HfZrTiN3 (P3m1), +3% biaxial strain in the (0001) plane, other dimensions held
functional: DFT-PBEsol
mean nearest-neighbor separation: 2.234 Å
shortest Zr–neighbor distance in the first coordination shell: 2.275 Å
largest Zr–ligand distance in the first coordination shell: 2.335 Å

ZrO2 (Pca21)
functional: PET-OMat-S (machine-learned potential)
VRH shear modulus G: 96.95 GPa
E_VRH: 248.6 GPa
νH: 0.282
longitudinal acoustic velocity (polycrystalline average): 7.371 km/s
polycrystalline transverse sound velocity: 4.060 km/s
Debye temperature ΘD from the average sound velocity: 595.2 K
experiment: ZrO2 (monoclinic, P21/c): shear modulus 97 GPa (polycrystal, extrapolated to zero porosity); ZrO2 (phase not stated): Young's modulus 200 GPa, Poisson's ratio 0.31 (ceramic, sintered), longitudinal speed of sound 7020 m/s (ceramic, sample density 5.70 g/cm3), transverse speed of sound 3660 m/s (ceramic, sample density 5.70 g/cm3)

hexagonal ZnS
functional: DFT (LDA)
calculated band gap: 2.12 eV
experiment: band gap 3.91 eV (2H, 2 K, gap at Gamma)

CrSbS3, sheet, -2.4% biaxial strain in its plane
functional: DFT-PBEsol
average DOS within approximately ±0.2 eV of the Fermi level: 0.379 states/eV per atom
spin polarization ratio near the Fermi energy: 70.02 %
largest on-site spin moment: 2.672 μ_B
ΔE vs. the undeformed cell: 7.431 meV atom⁻¹
average in-plane stress (tensile positive): -1.915 N/m

Li2NaPb (Fm-3m)
functional: revPBE
lowest zone-centre optic mode frequency (negative when imaginary): 122.3 cm⁻¹

TiTaNb2N4 (R-3m)
functional: MACE-MPA-0 (machine-learned potential)
bulk modulus B0: 314 GPa

Li3Hg (Pm-3m), on the lattice of Ag3Hg
functional: DFT-PBEsol
average DOS within approximately ±0.2 eV of the Fermi level: 0.372 states/eV per atom
average Fermi velocity: 8.154 10⁵ m/s
VRH shear modulus G: 12.86 GPa
E_VRH: 32.72 GPa
c11: 32.27 GPa
c12: 19.71 GPa

HfGeTi2O8 (Pmm2)
functional: DFT-r2SCAN
remark: doubtful
length of lattice vector c: 11.94 Å

PbMg2SSe2 (P-3m1)
functional: DFT-r2SCAN
effective mass of electrons: 0.36 mₑ

ScAs (F-43m)
functional: DFT-PBE
mean electronic dielectric constant ε∞: 8.557
direction-averaged n(0): 2.925
birefringence n∥ − n⊥ relative to the optic axis: 0.000

Mg2ZnO3 (P-3m1), +2% biaxial strain in the (0001) plane, other dimensions held
functional: DFT (LDA)
lowest zone-centre optic mode frequency (negative when imaginary): 133.3 cm⁻¹

GeSi2N4 (Pm), -3% uniaxial strain along [001], other dimensions held
functional: HSE06@PBE
calculated lowest direct bandgap: 5.463 eV

SnGe (P63/mmc)
functional: GFN1-xTB (tight binding)
remark: doubtful: it relaxed to a cell whose proportions differ from the given one's by over 8%
bulk modulus B0: 98 GPa

SrCrSbO4 (Pnma)
functional: PBE+U
magnetic moment per atom: 0.43 μB per atom

Mo3InSe3 (P63/m)
functional: DFT-PBE
cell parameter a: 9.080 Å
length of lattice vector c: 4.514 Å
ρ_calc: 6.590 g/cm^3
mean nearest-neighbor separation: 2.740 Å
shortest Se–neighbor distance in the first coordination shell: 2.623 Å
largest Se–ligand distance in the first coordination shell: 2.711 Å
experiment: a = 8.835, c = 4.492 Å (Tl2Mo6Se6 type, single crystal, X-ray diffraction)

W2TiVO8 (Pmmm), +1.5% biaxial strain in the (001) plane
functional: SCAN
remark: doubtful
average DOS within approximately ±0.4 eV of the Fermi level: 0.622 states/eV per atom

ZrCoSi2 (P4/mmm)
functional: DFT-PBE
average DOS within approximately ±0.2 eV of the Fermi level: 0.648 states/eV per atom
average Fermi velocity: 3.862 10⁵ m/s

Mo3VS8 (Imm2), +3% shear strain between [100] and [001]
functional: GFN1-xTB (tight binding)
calculated band gap: 0.00 eV

In2PAs (P3m1)
functional: DFT-r2SCAN
direction-averaged hole mass mh (harmonic mean): 0.156 mₑ

FeB3N4 (P-6m2), at 1.5 GPa
functional: GFN1-xTB (tight binding)
volume per atom: 9.6 Å³ per atom

Ruddlesden-Popper Ba2ZrO4
functional: DFT-PBE
bulk modulus B0: 106 GPa

Sc2GaAlO6 (Cm), -1.5% uniaxial strain along [100]
functional: DFT-PBEsol
ΔE vs. the undeformed cell: 0.851 meV atom⁻¹
uniaxial stress σ (positive in tension): -1.240 GPa

GaY2N3 (P3m1)
functional: PET-OMAD-S (machine-learned potential)
volume per atom: 15.6 Å³ per atom

Cs2HgSe (P4/mmm), P4/mmm order with 33% unlike pairs
functional: DFT-PBE
remark: doubtful: it includes the strain energy of another functional's geometry
energy relative to the Fm-3m ordering: 115.7 meV atom⁻¹

Cd3ZnSeTe3 (R3m)
functional: SCAN
effective mass of electrons: 0.08 mₑ

ZrMoCoSi2 (I-4m2), -0.5% biaxial strain in the (001) plane
functional: DFT-PBEsol
out-of-plane strain normal to (001): 0.557 %

TiSnS4 (P-3m1)
functional: LDA (VWN)+SOC
remark: doubtful: the gap is so narrow that the bands may be crossed or inverted
calculated lowest direct bandgap: 0.421 eV

HfRuN2 (P-3m1)
functional: DFT-PBE
average DOS within approximately ±0.2 eV of the Fermi level: 0.442 states/eV per atom

ringwoodite (Mg2SiO4)
functional: rigid-ion Morse (force field)
volume per atom: 9.7 Å³ per atom
experiment: volume 9.36 Å³/atom (diffraction)

CdSnS2 (R3m), +1.5% uniaxial strain along [1-100]
functional: PBE+D3(BJ)
mean transverse strain ε_trans: -0.554 %

ScAl2N3 (P3m1)
functional: DFT-PBE
volume per atom: 12.0 Å³ per atom

4H-Ag, +4.5% shear strain between [0001] and [11-20]
functional: DFT-r2SCAN
mean nearest-neighbor separation: 2.856 Å
shortest Ag–neighbor distance in the first coordination shell: 2.856 Å
largest Ag–ligand distance in the first coordination shell: 2.962 Å